Calculated properties

Calculations on trigonal ordered In0.875Ga0.125Se0.5S0.5 (space group P3m1) (pressure: 2 GPa) with evGW0@PBEsol yield a calculated E_gap of 1.30 eV. With HSE06, we obtain for NaSr2Pb2B3N6 (space group Fmmm) a calculated E_gap of 1.43 eV. With PBEsol+D3(BJ), we obtain for hexagonal ordered Mg0.5Zn0.5Se (space group P-6m2) (+3% uniaxial strain parallel to [0001]) (remark: doubtful: so small a gap may close between the k-points) a calculated E_gap of 0.04 eV. Calculations on monoclinic ordered Hf0.5Zr0.5SnS4 (space group P2/m) (under +2.25% shear between [100] and [010]) with HSE06+D3 yield a calculated E_gap of 1.07 eV. Calculations on tetragonal O2P (space group I41/amd) with HSE06 yield a calculated E_gap of 0.00 eV. Calculations on monoclinic Ba2BiO6Ta (space group C2/m) (ε_biax = +3% in the (010) plane, all other strains zero) with WC yield a calculated E_gap of 2.52 eV. Measurements on Ba2BiO6Ta (R-3) find a band gap of 3.2 eV (film, 40 nm, optical absorption). Calculations on trigonal SSe7Sn3Zr (space group P3m1) with r²SCANh yield a calculated E_gap of 1.18 eV. With HSE06, we obtain for InGaAlN3 (space group Pmm2) (Pmm2 order with 20% unlike pairs) a calculated E_gap of 1.96 eV. With PBEsol, we obtain for orthorhombic In4Se3 (space group Pnnm) (under +5.4% shear between [010] and [001]) a calculated E_gap of 0.00 eV. When unstrained In4Se3 (Pnnm) is measured, the band gap is 0.65 eV. Calculations on In5GaN3Sb3 (space group Pmm2) with PBEsol yield a calculated E_gap of 0.00 eV. Calculations on cubic Au3MnNaTe4 (space group P-43m) with LDA yield a calculated E_gap of 0.00 eV. With rVV10, we obtain for C9H9ClO3 (space group P21) a calculated E_gap of 2.86 eV. With r2SCAN, we obtain for monoclinic BaMg3O6Sr2 (space group C2) (under +3% shear between [100] and [010]) a calculated E_gap of 3.69 eV. Calculations on tetragonal HfO4Si (space group I41/amd) (-1.5% uniaxial strain parallel to [110]) with PBEsol yield a calculated E_gap of 5.35 eV. When unstrained HfO4Si (amorphous) is measured, the band gap is 6.0 eV. With LDA, we obtain for orthorhombic MgSe3Sn2 (space group Immm) (remark: doubtful: the gap is so narrow that the bands may be crossed or inverted) a calculated E_gap of 0.09 eV. Calculations on rhombohedral PrRbSe2 (space group R-3m) (pressure: 2 GPa) with mBEEF yield a calculated E_gap of 0.00 eV. With LDA, we obtain for monoclinic Nb10PdPt (space group C2/m) a calculated E_gap of 0.00 eV. Calculations on monoclinic Ag2Co2Ir3 (space group Cm) ((001) plane strained biaxially by -0.8%) with HISS yield a calculated E_gap of 0.00 eV. Calculations on monoclinic C5FeO5 (space group C2/c) with rVV10 yield a calculated E_gap of 3.35 eV. With WC, we obtain for tetragonal NiPd2Sn (space group P4/mmm) a calculated E_gap of 0.00 eV. Calculations on C8H2Cl4O4 (space group C2/m) with HSE06+D3 yield a calculated E_gap of 4.60 eV. With M08-HX, we obtain for KRbCu2C4 (space group P4/mmm) a calculated E_gap of 5.00 eV. With r2SCAN, we obtain for AlWN3 (space group Pmc21) a calculated E_gap of 1.37 eV. Calculations on SrBi2O6 (space group P-31m) (+3% uniaxial strain along [11-20]) with GW (G0W0 from r²SCAN) yield a calculated E_gap of 2.73 eV. In the lab, unstrained SrBi2O6 (P-31m) shows an optical gap of 2.0 eV (diffuse reflectance). Calculations on orthorhombic Co3Ni7 (space group Amm2) with LDA yield a calculated E_gap of 0.00 eV. Calculations on Mn2CrGeS6 (space group R3) (+1.5% uniaxial strain along [0001]) with HISS yield a calculated E_gap of 0.00 eV. Calculations on W4Te3 (space group R-3m) with HSE06+D3(BJ) yield a calculated E_gap of 0.00 eV. With HSE06, we obtain for tetragonal Ti8W (space group I4/mmm) a calculated E_gap of 0.00 eV. Calculations on MgGa2GeO6 (space group R-3) with HSE06 yield a calculated E_gap of 5.32 eV. Calculations on trigonal Hf3PtTe8 (space group P-3m1) with M06-SX yield a calculated E_gap of 0.00 eV. With LDA, we obtain for orthorhombic Mn2N3Sr (space group Cmcm) (cell parameters taken from BaMn2N3) a calculated E_gap of 0.00 eV. With PBEsol+D3(BJ), we obtain for LiHg2TlS4 (space group I-42m) a calculated E_gap of 0.58 eV.